La5Pb3I (P63/mcm): calculated and measured properties

Volume. Calculations give 33.76 Å³/atom with GGA-PBE, 33.11 Å³/atom with r2SCAN+rVV10 and 33.73 Å³/atom with r²SCAN. Measurements give 31.68 Å³/atom (293 K, diffraction).